{"compound": "CO", "space_group": "Pnma, No. 62", "system": "P = 0.5 GPa", "method": "DFT (LDA)", "optical absorption threshold at 10 per micron [eV]": 5.461, "reflectivity at 589 nm [%]": 3.827, "refractive index at a wavelength of 589 nm": 1.486, "optical constant k at λ = 589 nm": 0.000, "refractive index at a wavelength of 193 nm": 1.688, "optical constant k at λ = 193 nm": 0.912, "experiment": "CO (P213): refractive index = 1.3 (film, at 632.8 nm, 20 K, laser interferometry)"}
{"compound": "Sc4Sb2BiP", "space_group": "P-3m1", "method": "r²SCAN+SOC", "formation energy [eV atom⁻¹]": -1.18}
{"compound": "AsSe", "space_group": "Cmc21", "system": "at 4.5 GPa", "method": "r²SCAN+D3(BJ)", "N(E) within ~0.4 eV of EF [states/eV per atom]": 0.334}
{"compound": "AgCu4Ir", "space_group": "P3m1, No. 156", "system": "[11-20] axis strained uniaxially by +3%", "method": "HISS", "strain energy Es [meV per atom]": 4.207, "uniaxial normal stress (compression negative) [GPa]": 4.234}
{"compound": "SnAl2CdO6", "space_group": "P-3m1, No. 164", "system": "(0001) in-plane biaxial strain of +2%", "method": "r²SCAN+D3(BJ)", "unit cell dimension a [Å]": 3.219, "calculated density [g cm⁻³]": 5.624, "mean NN distance [Å]": 1.914, "minimum distance from Al to its nearest neighbors [Å]": 1.697, "d_max from Al to its first coordination shell [Å]": 1.908}
{"compound": "Ga6InP4Sb3", "space_group": "Cm, No. 8", "method": "PET-OMat-S (machine-learned potential)", "formation energy [eV atom⁻¹]": -0.22}
{"compound": "SnIBr2", "space_group": "C2/m", "system": "-3% biaxial strain in the (001) plane, other dimensions held", "method": "HSE06+D3", "computed Eg [eV]": 2.91}
{"compound": "CdMnS2", "space_group": "Cm", "system": "+1% biaxial strain in the (100) plane, other dimensions held", "method": "DFT-HSE06", "net magnetic moment μ [μ_B/atom]": 0.00}
{"compound": "ZnNi8", "space_group": "I4/mmm, No. 139", "system": "[110] axis strained uniaxially by +2%", "method": "DFT-PBEsol", "avg. transverse strain εT [%]": -0.720}
{"compound": "Hf2CaSrO6", "space_group": "P4/mmm, No. 123", "method": "DFT-PBEsol", "remark": "doubtful", "hole effective mass (harmonic mean over directions) [m₀]": 1.224}
{"compound": "AuSb4", "space_group": "I41/a", "method": "DFT-PBEsol", "remark": "doubtful: it relaxed to a cell whose proportions differ from the given one's by over 8%", "formation energy [eV atom⁻¹]": 0.12}
{"compound": "Bi2Pb7", "space_group": "P-31m, No. 162", "system": "(0001) in-plane biaxial strain of -1.6%", "method": "DFT-HSE06", "remark": "doubtful: the k-mesh, or the interpolation on it, may be too coarse", "N(E) within ~0.2 eV of EF [states/eV per atom]": 0.575, "strain energy Es [meV per atom]": 4.796, "direction-averaged in-plane stress σip (positive for tension) [GPa]": -1.309}
{"compound": "AlPdSr", "space_group": "P-62m, No. 189", "method": "PET-OMat-S (machine-learned potential)", "lowest zone-center optical phonon frequency (negative if imaginary) [cm-1]": 54.98}
{"compound": "CoGe2", "space_group": "C2/m, No. 12", "method": "PET-OMat-S (machine-learned potential)", "formation energy [eV atom⁻¹]": -0.13}
{"compound": "WTeO6", "space_group": "P6/mmm", "system": "+2.4% biaxial strain in the (11-20) plane", "method": "DFT-PBEsol", "atomic volume [Å³ per atom]": 15.4}
{"compound": "Pt3S3Se2Te", "space_group": "P3m1, No. 156", "method": "HSE06+D3(BJ)", "computed Eg [eV]": 0.00}
{"compound": "Cd3PdPt2LaCa2", "space_group": "Amm2, No. 38", "method": "DFT-PBEsol", "lowest zone-center optical phonon frequency (negative if imaginary) [cm-1]": 58.54}
{"compound": "Sb2Ga2Se3Te3", "space_group": "P2/m, No. 10", "method": "MS-B86bl", "N(E) within ~0.2 eV of EF [states/eV per atom]": 0.347}
{"compound": "ZnBe2PbSe4", "space_group": "Pm, No. 6", "method": "DFT-r2SCAN", "formation energy [eV atom⁻¹]": -0.62}
{"compound": "WLi8Se3O16", "space_group": "P2, No. 3", "method": "DFT-PBEsol", "median optical transition energy [eV]": 8.694}
{"compound": "CuAl2-type Mo2B", "system": "[001] axis strained uniaxially by +1%", "method": "rSCAN", "N(E) within ~0.2 eV of EF [states/eV per atom]": 0.632}
{"compound": "V9Ir", "space_group": "C2/m", "method": "vdW-DF-C09", "N(E) within ~0.2 eV of EF [states/eV per atom]": 1.148}
{"compound": "Ga6Pd", "space_group": "P4/mmm, No. 123", "method": "SevenNet-l3i5 (machine-learned potential)", "remark": "doubtful: it relaxed to a cell whose proportions differ from the given one's by over 8%; without LO-TO splitting", "highest phonon wavenumber at q = 0 (without LO–TO splitting) [cm-1]": 164}
{"compound": "SnAl2BaO6", "space_group": "R-3, No. 148", "method": "DFT-HSE06", "atomic volume [Å³ per atom]": 14.1}